Simulation summary

ordered Sc₀.₅Al₀.₅N (space group P3m1), nitrogen-site oxygen (next to 3 Al and 1 Sc), 1 in 18 | DFT-PBEsol | a: 3.313 Å | c: 5.188 Å | average of the 4 shortest interatomic distances from the doping site: 2.090 Å | atomic volume change ΔΩ/Ω0: 0.526 %
Ta2AgAl5 (space group P4/mmm), Ga substituting for Al (next to 2 Ag, 6 Al and 4 Ta), 1 in 20 | revPBE (remark: doubtful: it includes the strain energy of another functional's geometry) | substitutional energy: 0.21 eV
Na₉SbP₂ (space group Immm) | DFT-PBEsol | highest zone-center phonon frequency of the computed cell: 235.2 1/cm
EuRh₂As₂ (space group I4/mmm) | DFT-PBEsol | a: 4.019 Å | c: 11.11 Å | crystallographic density Dx: 9.395 g/cc | ⟨dNN⟩: 2.591 Å | minimum atomic pair distance r_min: 2.449 Å; vs experiment: a = 4.075, c = 11.295 Å (tetragonal ThCr2Si2 type, single crystal, 298 K, X-ray diffraction)